Simulation summary

| crystal | symmetry | case | observed | theory | remark | result |
|---|---|---|---|---|---|---|
| ordered SiAs0.5P0.5 | Cm, monoclinic | 2D sheet, 1 layer | - | PBE+D4 | - | theoretical E_gap 1.8 eV |
| PbTe | - | 2D sheet | - | PBE0@PBE | - | ionization energy 5.0 eV |
| In4Sb3As | P-43m | - | - | GGA-PBE | doubtful: the k-mesh, or the interpolation on it, may be too coarse | θ_D from elastic constants 168.8 K |
| SnHfO4 | Cmmm, orthorhombic | (100) surface plane, 6.7 Å film | - | GGA-PBE | doubtful: it includes the strain energy of another functional's geometry | surface energy σ 0.8 J m⁻² |
| TiN | P6_3/mmc, hexagonal | (10-10) surface plane, 10.1 Å film | TiN (Fm-3m): work function = 4.5 eV (approximate value) | r2SCAN meta-GGA | - | work function 3.4 eV |
| alpha-Ga2O3 | R-3c, rhombohedral | (0001) surface plane, 13.4 Å film | - | GGA-PBEsol | - | surface energy σ 1.1 J m⁻² |
| CdO | Fm-3m, cubic | (110) surface plane, 15.2 Å film | CdO (Fm-3m): mean surface energy = 0.5 J/m² (rough surface enthalpy from heat of dissolution of powder, heat of solution calorimetry) | GGA-PBEsol | doubtful: it includes the strain energy of another functional's geometry | surface energy σ 1.4 J m⁻² |
| purple plague (Al2Au) | - | (111) surface plane, 10.4 Å film | bulk Al2Au (Fm-3m): band gap = 0 eV (a metal, no gap) | WC | - | theoretical E_gap 0.0 eV |
| ReWMoNbS8 | Pmm2, orthorhombic | - | - | r2SCAN meta-GGA | - | theoretical E_gap 0.0 eV |
| pyrite-type AuSb2 | - | - | volume = 24.60 Å³/atom (diffraction) | GGA-PBEsol | - | volume per atom 25 Å³ per atom |
| Pt3Te2Se2S2 | P1, triclinic | - | - | PET-OMat-S (machine-learned potential) | - | volume per atom 22 Å³ per atom |
| Co2PtSi6 | Immm, orthorhombic | (001) surface plane, 5.7 Å film | - | GGA-PBEsol | - | surface energy σ 1.9 J m⁻² |
| PdAuCu2Sn2 | I4mm | (100) surface, 4.0 Å film | - | GGA-PBE | - | average nearest-neighbor distance 2.615 Å; height difference between the highest and lowest nuclei in the film 2.079 Å; closest atom–atom distance 2.560 Å |
| ordered Ga0.2Al0.8P0.4Sb0.6 | R3m, rhombohedral | - | - | GGA-PBEsol | doubtful: the gap is so narrow that the bands may be inverted | orientationally averaged effective hole mass (harmonic average) 0.175 m_e |
| Ti2SiGe | C2/m | (010) surface, 7.3 Å film | - | DFT-LDA | doubtful: it includes the strain energy of another functional's geometry | surface energy σ 2.1 J m⁻² |
| Ni2KSe2 | I4/mmm, tetragonal | neutral vacant potassium site, 25-atom cell | - | r2SCAN meta-GGA | - | density of states N(E) averaged over approximately E_F ± 0.4 eV 1.078 states/eV per atom |
| BaHCl | - | (100) film, about 9 Å thick | - | PBE0@PBE | - | theoretical direct band gap 5.450 eV |
| Cd2SeS | P-4m2 | - | - | GGA-PBE | - | volume per atom 28 Å³ per atom |
| ordered Cd0.25Hg0.25Zn0.5Cl2 | - | 2D sheet | - | GGA-PBE | - | electron affinity (EA) 4.9 eV |
| alpha-GeS | - | 2D sheet, 2 layers | GeS (Pnma): band gap = 1.6 eV (nanostructure, 60 layers, absorption edge) | HSE06@PBE | - | theoretical E_gap 2.3 eV |
| PbSi4C5 | R3m, rhombohedral | neutral vacant silicon site (site 4 of 4), 30-atom cell, from the pure elements | - | GGA-PBE | - | defect formation enthalpy ΔH_f 7.0 eV |
| Zn5CdTe6 | P1, triclinic | - | - | PBE0@PBE | - | theoretical largest energy gap near the Fermi level 2.568 eV; theoretical occupied-unoccupied gap 2.568 eV |
| Bi3Ni4AsP4 | P1, triclinic | - | - | GGA-PBEsol | - | ρ 8.693 g/cm³; average nearest-neighbor distance 2.350 Å; a 5.812 Å; b-axis lattice constant 5.880 Å; c lattice constant 5.935 Å; mean separation ⟨d⟩ between arsenic and its 4 closest neighbors 2.505 Å |
| MgCdHgZnTe4 | I-4 | - | - | DFT-LDA | - | ρ 6.030 g/cm³; average nearest-neighbor distance 2.672 Å; a 6.306 Å; c lattice constant 12.64 Å; mean separation ⟨d⟩ between cadmium and its 4 closest neighbors 2.776 Å; mean separation ⟨d⟩ between mercury and its 4 closest neighbors 2.803 Å |